When B2 NiMn is calculated with DFT-LDA, the magnetization M is 2.05 μ_B/atom.
When ZrTaV2Co2 (Amm2) is calculated with DFT (PBE), the highest spin magnetic moment among all atomic sites is 0.000 Bohr magnetons.
When zirconium monocarbide (ZrC) (P6$_3$mc) is calculated with DFT (PBEsol), the volume is 16.0 Å3/atom. As measured, ZrC (Fm-3m) has a volume of 12.98 Å³/atom (298 K, diffraction).
We ran AM05 on BePbSSe (R3m) (remark: doubtful: it relaxed to a cell whose proportions differ from the given one's by over 8%) and found that its lowest zone-centre optic mode frequency (negative when imaginary) is 70.29 cm⁻¹.
When BaNi2GeIn (I4mm) is calculated with PET-OMat-S (machine-learned potential), the lowest zone-centre optic mode frequency (negative when imaginary) is -42.56 cm⁻¹.
We ran DFT (PBE) on LuAuSn (F$\bar{4}$3m) (under 3 GPa) and found that its near-Fermi-level density of states (DOS, window half-width ≈ 0.2 eV) is 0.074 states/eV per atom.
We ran DFT (PBE) on KBiHf$_2$O$_6$ (Amm2) (+1.6% biaxial strain parallel to (001)) and found that its largest Bi–ligand distance in the first coordination shell is 2.480 Å and its relative change in the (001) interplanar spacing is -1.298 %.
We ran DFT (PBE) on ZrGa$_8$ (I4/mmm) and found that its volume is 18.3 Å3/atom.